First-principles data

In the lab, CdSnO3 (Pnma) shows a band gap of 3.0 eV (powder).
Task: estimate the PBEsol result for CdSnO3 (Pnma).
Answer: calculated min. direct gap 0.588 eV

Task: estimate the r2SCAN result for trigonal Al5 B1 N6 (#156).
Answer: electron effective mass m* 0.36 m₀

Task: estimate the r2SCAN result for cubic Hf1 O6 Pb2 Zr1 (#225).
Answer: electron effective mass m* 0.29 m₀

Task: estimate the PET-MAD-S 1.6+D3(BJ) (machine-learned potential) result for rhombohedral Bi1 Li3 Te3 (#161).
Answer: polycrystalline shear modulus in the Voigt-Reuss-Hill approximation 10.42 GPa, E_VRH 26.71 GPa, elastic constant C11 39.01 GPa, elastic constant C12 16.07 GPa, elastic constant C13 11.27 GPa and elastic constant C33 30.54 GPa

Q: What does PBEsol give for hexagonal Ga1 In1 O6 Y2 (#187) (+1% uniaxial strain along [1-100])?
A: The directional harmonic mean hole mass ⟨1/mh*⟩⁻¹ is 1.141 m₀, the strain energy Es is 0.577 meV per atom and the tension-positive uniaxial stress is 1.508 GPa.

Task: estimate the rev-vdW-DF2 result for NbWTe4 (P-6m2) (-1% uniaxial strain along [11-20]).
Answer: mean density of states in a window of roughly ±0.2 eV centred on EF 0.608 states/eV per atom, strain energy Es 0.924 meV per atom and tension-positive uniaxial stress -0.981 GPa

Task: estimate the CHGNet 0.3.0 (machine-learned potential) result for orthorhombic Al2 Cd1 Ga2 Mg1 O8 (#44) (+1% uniaxial strain along [100]).
Answer: strain energy Es 0.519 meV per atom and tension-positive uniaxial stress 1.536 GPa

Q: What does r2SCAN give for orthorhombic F7 Rb2 V1 (#59)?
A: The calculated band gap on the k-point mesh, which may exceed the true gap (0 if below 0.1 eV) is 2.47 eV.

Q: What does PET-OMat-S (machine-learned potential) give for tetragonal C2 Co3 Ru3 Sc2 (#115)?
A: The E_f is -0.29 eV/atom.

Task: estimate the LDA result for GeZrO4 (P-4m2).
Answer: electron effective mass m* 0.24 m₀

Task: estimate the PBE result for trigonal Al7 Ba7 V6 (#164).
Answer: a-axis length 6.008 Å and length of lattice vector c 17.64 Å

Q: What does PET-OMat-S (machine-learned potential) give for monoclinic Nb1 Si6 Ta1 W1 (#3) (remark: without LO-TO splitting)?
A: The top zone-centre optical mode is 413 cm^-1.